Computed values

In the lab, Th2S3 (Pnma) shows a formation enthalpy of -262 kcal/mol (298 K). r2SCAN0 predicts that thorium sesquisulfide (Th2S3) in Pnma has a ΔEf of -2.4 eV atom⁻¹.
rev-vdW-DF2 gives L21 Ni2HfGa a ΔEf of -0.6 eV atom⁻¹.
r2SCANh predicts that D03 Fe3Ga in Fm-3m has a ΔEf of 0.0 eV atom⁻¹.
Experiment gives Cs2CrO4 (Pnma) a formation enthalpy of -341.57 kcal/mol (298 K). rev-vdW-DF2 predicts that Cs2CrO4 in Pnma has a ΔEf of -2.2 eV atom⁻¹.
Measurements on Ag2GeS3 (Cmc21) find a formation enthalpy of -198 kJ/mol, or -0.342 eV/atom (298 K, EMF). vdW-DF2 gives Ag2GeS3 in Cmc2_1 a ΔEf of -0.3 eV atom⁻¹.
As measured, SrSeO4 (P21/c) has a formation enthalpy of -1156 kJ/mol (monoclinic). GGA-PBEsol gives monazite-type strontium selenate a ΔEf of -1.8 eV atom⁻¹.
As measured, AgIO3 (Pca21) has a formation enthalpy of -40.9 kcal/mol, or -0.355 eV/atom (298 K). r2SCAN0 predicts that silver iodate (AgIO3) in Pca2_1 has a ΔEf of -0.3 eV atom⁻¹.
GGA-PBE gives barium tantalum selenide (Ba3Ta2Se9) in P2_1/c a ΔEf of -1.3 eV atom⁻¹.
GGA-PBE gives thallium lead iodide (TlPbI3) in Cmcm a ΔEf of -0.7 eV atom⁻¹.
Measurements on NaMgF3 (Pnma) find a formation enthalpy of -1716 kJ/mol (298 K). optB88-vdW predicts that sodium magnesium fluoride (NaMgF3) in Pnma has a ΔEf of -3.5 eV atom⁻¹.
When RbBO2 (R-3c) is measured, the formation enthalpy is -971 kJ/mol (298 K). revPBE gives rubidium metaborate (RbBO2) in R-3c a ΔEf of -2.2 eV atom⁻¹.
r2SCAN0 predicts that cadmium orthosilicate (Cd2SiO4) in Fddd has a ΔEf of -2.1 eV atom⁻¹.
In the lab, Na2WO4 (Fd-3m) shows a formation enthalpy of -370.2 kcal/mol (298 K). BLYP predicts that cubic sodium tungstate has a ΔEf of -2.3 eV atom⁻¹.
HSE06+D3 gives calcite-type vanadium borate a ΔEf of -2.7 eV atom⁻¹.
As measured, FeAl2O4 (Fd-3m) has a formation enthalpy of -1995 kJ/mol, or -2.954 eV/atom (298 K, Barin's thermochemical tables). GGA-PBE predicts that iron aluminate spinel has a ΔEf of -2.4 eV atom⁻¹.
When LaPt (Cmcm) is measured, the formation enthalpy is -199 kJ/mol, or -1.03 eV/atom (298 K, high temperature calorimetry). PET-OMATPES (a learned potential that was trained on r2SCAN), at its own relaxed structure and not DFT's gives the La-Pt compound LaPt in Cmcm a ΔEf of -1.3 eV atom⁻¹.